* Cu2Al2SeSTe2 (C2), -1.5% uniaxial strain along [010]: Hartree-Fock calculated smallest direct gap 7.761 eV
* monoclinic AlBN2 (Pm), +3.6% biaxial strain in the (100) plane: r2SCAN+rVV10 calculated smallest direct gap 3.590 eV
* orthorhombic InTaO4 (indium tantalate) (Cmmm), +1% uniaxial strain along [100]: r2SCAN calculated smallest direct gap 2.932 eV
* orthorhombic SiO2 (silica) (Ibam): HSE06 calculated smallest direct gap 7.818 eV [lab value: SiO2 (P42/mnm): optical gap = 8.75 eV (single crystal, 290 K, optical absorption threshold)]
* cubic Rb3As (rubidium arsenide) (Fm-3m): WC calculated smallest direct gap 0.608 eV
* zincblende cadmium sulfide, +1.6% uniaxial strain along [111]: TASK calculated smallest direct gap 2.564 eV [lab value: unstrained CdS (sphalerite, F-43m): band gap = 2.42 eV (298 K)]
* monoclinic Cu2In2STe3 (C2): TASK calculated smallest direct gap 0.809 eV
* orthorhombic CuBiZrS4 (copper bismuth zirconium sulfide) (Imma), at 0.5 GPa: HSE06 calculated smallest direct gap 1.139 eV
* monoclinic HfPt2S6 (hafnium platinum sulfide) (C2/m): HISS calculated smallest direct gap 2.605 eV
* rhombohedral Ba2LaTaSe6 (barium lanthanum tantalum selenide) (R-3): evGW@r2SCAN calculated smallest direct gap 1.745 eV
* Zn2Ga2O5 (R3m), +1.5% biaxial strain in the (10-10) plane: DD-r2SCANH+SOC calculated smallest direct gap 3.861 eV
* tetragonal Ag2ZnSnS4 (silver zinc tin sulfide) (I-42m): GW (G0W0 from r2SCAN) calculated smallest direct gap 1.357 eV
* Cu2SOH2 (Pmn21): B3LYP calculated smallest direct gap 2.943 eV
* tetragonal SnHg2MgTe4 (tin mercury magnesium telluride) (I-4): LDA calculated smallest direct gap 1.046 eV
* monoclinic HfSnO4 (hafnium tin oxide) (P21/m): r2SCAN calculated smallest direct gap 3.683 eV
* monoclinic ZrTi2O6 (zirconium titanium oxide) (Cm): r2SCANh calculated smallest direct gap 4.346 eV